| Formula | Symmetry | Case | lab value | Theory | Atomic volume [Å³/atom] |
|---|---|---|---|---|---|
| GaH6Y | #166 | ε_biax = +1% in the (0001) plane | - | HSE06 hybrid DFT | 8.7 |
| Al6CoIr2NbTi2 | #38 | - | - | HISS | 14.3 |
| N3NbTiZr | #44 | - | - | r2SCAN meta-GGA | 10.8 |
| Cl2F2V | #13 | under 4.5 GPa | - | rVV10 | 16.1 |
| BHf5N4 | #87 | under 6 GPa | - | r2SCAN+rVV10+SOC | 11.7 |
| InSiO3 | P-31m | - | - | r2SCAN+D3(BJ)-ATM | 13.4 |
| AgAu2Lu3Pd6 | #12 | - | - | r2SCAN meta-GGA | 17.2 |
| NaAcSbH | P-6m2 | -1% uniaxial strain along [0001] | - | HSE06 hybrid DFT | 23.3 |
| AsBa2LuO6 | #225 | - | - | PET-OMat-S (machine-learned potential) | 13.8 |
| AlNOZn | #29 | - | - | r2SCAN meta-GGA | 11.0 |
| BaCaO6ScTa | #216 | - | - | DFT-LDA | 13.0 |
| Cd3Se3TeZn | #8 | [100] axis strained uniaxially by +0.75% | - | HSE06 hybrid DFT | 29.0 |
| L12 Co3Ta | #221 | ε_biax = +0.75% in the (001) plane | unstrained Co3Ta (Pm-3m): volume = 12.36 Å³/atom (diffraction) | DFT (PBEsol) | 11.6 |
| O5TiW | #38 | - | - | HSE06 hybrid DFT | 12.8 |
| Se3SnTeW | #156 | - | - | rVV10 | 25.1 |
| InS | #139 | - | InS (Pnnm): volume = 23.29 Å³/atom (diffraction) | MACE-MPA-0 (machine-learned potential) | 29.3 |